Simulation summary

Crystal, Symmetry, System, Theory, Result, lab value
rhombohedral Ba2SrWO6, #148, -, TASK, "calculated direct gap Eg,dir 4.048 eV", -
tetragonal LiY2AuO2Te2, #115, under uniaxial strain of +2.4% in the [100] direction, HISS, "calculated direct gap Eg,dir 2.312 eV; E_strain 4.256 meV per atom; σ_uniaxial (tensile > 0) 2.857 GPa", -
monoclinic LiAgP2, #12, -, sX-LDA, "calculated direct gap Eg,dir 1.684 eV", -
rutile tin(IV) oxide, #136, under uniaxial strain of +1.6% in the [110] direction, HSE06, "calculated direct gap Eg,dir 2.833 eV; E_strain 3.372 meV per atom; σ_uniaxial (tensile > 0) 5.541 GPa", "unstrained SnO2 (P42/mnm): band gap = 3.6 eV (300 K, optical)"
NaCl-type baria, -, +0.5% isotropic strain within the (110) plane, HSE06, "calculated direct gap Eg,dir 3.338 eV; E_strain 0.186 meV per atom; half-trace of the in-plane stress tensor (compression negative) 0.519 GPa", "unstrained BaO (NaCl type, Fm-3m): smallest direct gap = 3.98 eV (single crystal, 2 K, direct gap at X point)"
half-Heusler LiMgAs, -, -, SCAN0, "calculated direct gap Eg,dir 3.511 eV", -
BeMg3Te4, I-42m, -, r2SCAN, "calculated direct gap Eg,dir 2.903 eV", -
hexagonal trisodium arsenide, #194, same cell size and shape as Na3Sb, HSE06, "calculated direct gap Eg,dir 0.344 eV", -
trigonal Ga2AlN3, #156, under uniaxial strain of +1% in the [0001] direction, HSE06, "calculated direct gap Eg,dir 3.547 eV", "Ga2AlN3 (alloy, P63mc): band gap = 4.09 eV (film, photoluminescence peak)"
tetragonal FrCs4HBr4, #87, "under uniaxial strain of +3% in the [100] direction, other dimensions fixed", DD-r²SCANH+SOC, "calculated direct gap Eg,dir 5.802 eV", -
YRhH6, R-3m, -, revM06, "calculated direct gap Eg,dir 4.765 eV", -
orthorhombic AsOF, #33, -, r²SCAN50, "calculated direct gap Eg,dir 8.569 eV", -
trigonal MgGeTeO6, #149, -, r2SCAN, "calculated direct gap Eg,dir 3.665 eV", -
TlAlPAs, P-4m2, -, HSE06, "calculated direct gap Eg,dir 0.892 eV", -
orthorhombic NaTl3Br4, #65, under uniaxial strain of +1% in the [010] direction, HSE06, "calculated direct gap Eg,dir 2.791 eV", -
orthorhombic ordered Si0.5Ge0.5, #51, -, N12-SX, "calculated direct gap Eg,dir 1.298 eV", -
orthorhombic hafnium(IV) sulfide, #62, -, HISS, "calculated direct gap Eg,dir 1.758 eV", -
Rb2LiLuF6, Fm-3m, -, HSE06, "calculated direct gap Eg,dir 9.065 eV", -
tetragonal yttrium orthoniobate, #141, -, HSE06, "calculated direct gap Eg,dir 5.650 eV", "YNbO4 (C2/c): optical gap = 4.4 eV (at an unstated temperature, from Tauc plots of transmittance, on a single crystal)"
Rb2NaP, P63/mmc, -, r2SCAN, "calculated direct gap Eg,dir 0.652 eV", -
tetragonal RbNaS, #129, -, GW (G0W0 from PBE), "calculated direct gap Eg,dir 4.172 eV", -
trigonal CsK2ScP2O8, #164, under uniaxial strain of +2.4% in the [11-20] direction, vdW-DF2, "calculated direct gap Eg,dir 3.822 eV", -
Cd4SnSiO8, I-4, on the lattice of Zn4SnSiO8, HSE06, "calculated direct gap Eg,dir 2.369 eV", -
trigonal InAl3AsSb3, #156, same cell size and shape as InGa3AsSb3, HSE06, "calculated direct gap Eg,dir 0.280 eV", -